Simulation summary

Crystal; Space group; Case; Functional; Remark; Result; expt.
hexagonal ordered Ge1.5Si1.5N4; P-6; neutral H interstitial, 28-atom cell, chemical potentials of the pure elements; PBE+D3(BJ); doubtful: it includes the strain energy of another functional's geometry; formation energy 2.51 eV; -
Sn2GeTe3Se3; -; 2D sheet; r2SCAN; -; density of states within about 0.4 eV of the Fermi level 0.318 states/eV per atom; -
hexagonal WC; P-6m2; N substituting for C, 1 in 18; PBE; -; density of states within about 0.4 eV of the Fermi level 0.114 states/eV per atom; -
orthorhombic NbTa2C3; Immm; -; PBEsol; -; density of states within about 0.2 eV of the Fermi level 0.314 states/eV per atom; -
trigonal Zn2NCl; P3m1; -; PBE+D3(BJ); -; volume 16.5 Å³ per atom; -
monoclinic ordered TiSi0.5Ge1.5; C2; (100) face, 4.3 Å slab; PET-OMat-S (machine-learned potential); -; surface energy 1.10 J/m²; -
Bi2Sb2Se3Te3; -; 2D sheet; PBE; -; electron affinity 4.70 eV; -
monoclinic BiSbTe3; Cm; -; PBE+D3(BJ); -; "lattice constant a 7.502 Å; lattice constant b 4.329 Å; lattice constant c 10.33 Å; density 7.283 g/cm³; mean distance to the nearest neighbour 3.064 Å; mean distance from Te to its 3 nearest neighbours 3.080 Å"; -
orthorhombic Ga3PAs2; Pmn21; (100) face, 5.9 Å slab; PBEsol; -; ionization potential 5.14 eV; -
orthorhombic SnCd2O4; -; neutral Cd monovacancy, 28-atom simulation cell; PBEsol; -; "mean outward shift of the defect site's first shell of neighbours 0.138 Å; largest shift of a host atom 0.753 Å"; -
SrAlSi; P-6m2; (11-20) surface, 8.5 Å film; r2SCAN; -; "mean distance to the nearest neighbour 2.731 Å; distance between the film's outermost nuclei 6.822 Å; shortest distance between two atoms 2.410 Å"; -
rhombohedral ordered Ge0.25Si0.75; R3m; (11-20) face, H-capped slab of thickness 7.8 Å; PBEsol; -; ionization potential 4.67 eV; -
trigonal BiSrSbO6; P312; -; BLYP+D4; -; "longitudinal speed of sound in a polycrystal 4.780 km/s; transverse speed of sound in a polycrystal 2.615 km/s; elastic Debye temperature 348.7 K"; -
orthorhombic Bi3ScO4Se2; Amm2; -; PBEsol; -; mean electron effective mass 0.55 electron masses; -
LaCu2InO4; C2/m; (010) surface, 7.3 Å film; PBE; -; ionization potential 4.22 eV; -
tungstenite (WS2); P63/mmc; -; B3LYP; -; "calculated widest gap near the Fermi level 1.999 eV; calculated gap between filled and empty levels 1.999 eV"; band gap 1.4 eV (2H, bulk, indirect)
rock salt SrS; Fm-3m; (001) face, 9.0 Å slab; PBEsol; -; calculated band gap 2.39 eV; bulk SrS (Fm-3m): band gap 4.1 eV
beta-Ge3N4; -; -; r²SCAN+D3(BJ); doubtful: it includes the strain energy of another functional's geometry; formation energy -0.21 eV per atom; Ge3N4 (phase not stated): formation enthalpy -15.7 kcal/mol (298 K)
hexagonal Y2O3; P-3m1; (0001) face, 5.9 Å slab; PBE; -; calculated band gap 3.87 eV; bulk Y2O3 (bixbyite, Ia-3): band gap 5.5 eV
SnGe; P3m1; -; LDA; doubtful; density of states within about 0.4 eV of the Fermi level 0.056 states/eV per atom; -
orthorhombic ReW2; Fmmm; (001) face, 6.6 Å slab; LDA; -; density of states at the Fermi level 1.010 states/eV per atom; -
orthorhombic TiSiO4; Cmmm; neutral Ti monovacancy, 24-atom simulation cell; rev-vdW-DF2; doubtful: the moment doesn't fit the electron count, so bands are partly filled on this k-mesh; "net spin moment of the cell 3.002 μB; largest spin moment on one atom 0.567 μB"; -
monoclinic Zr4CN3; C2/m; (010) face, 8.1 Å slab; PBEsol; -; surface energy 3.06 J/m²; -
monoclinic ordered InTe0.5Se0.5; C2/m; -; rev-vdW-DF2; -; hole mass (harmonic mean over directions) 0.225 m_e; -
tetragonal Rb2SiBrI5; I4mm; (100) face, 11.8 Å slab; r2SCAN; -; "mean distance to the nearest neighbour 2.866 Å; distance between the film's outermost nuclei 11.72 Å; shortest distance between two atoms 2.399 Å"; -
trigonal CO2; P3121; B atom occupying a C lattice site, substituted fraction x = 1/9; PBEsol; -; "net spin moment of the cell 0.985 μB; largest spin moment on one atom 0.104 μB"; -
orthorhombic HfGaP2F; Amm2; -; PBEsol; -; "lattice constant a 7.455 Å; lattice constant b 3.802 Å; lattice constant c 6.573 Å; density 5.868 g/cm³; mean distance to the nearest neighbour 2.325 Å; mean distance from Hf to its 6 nearest neighbours 2.607 Å"; -
wurtzite InN; P63mc; (11-20) face, 7.1 Å slab; PBEsol; -; ionization potential 5.43 eV; -
monoclinic AlScO3; C2/m; -; PBE; -; calculated band gap 4.02 eV; -
Cr; -; (001) film, about 10 Å thick, with Ni for the outermost Cr; PBEsol; -; calculated band gap 0.00 eV; -
InGa2Al3P6; Cm; -; r2SCAN; -; volume 21.3 Å³ per atom; -
cubic In; Im-3m; (110) face, 13.5 Å slab; PBE; -; work function 3.82 eV; In (I4/mmm): work function 4.12 eV